| Crystal | Symmetry | System | measured | Method | Atomic volume [Å3/atom] |
|---|---|---|---|---|---|
| Hf3TiNb2N6 | P-3m1 | -0.75% biaxial strain in the (0001) plane | - | PBEsol | 10.7 |
| bcc Fe | Im-3m | +4.5% biaxial strain in the (111) plane | unstrained Fe (Im-3m): volume = 11.70 Å³/atom (8 K, diffraction) | MEAM (force field) | 12.6 |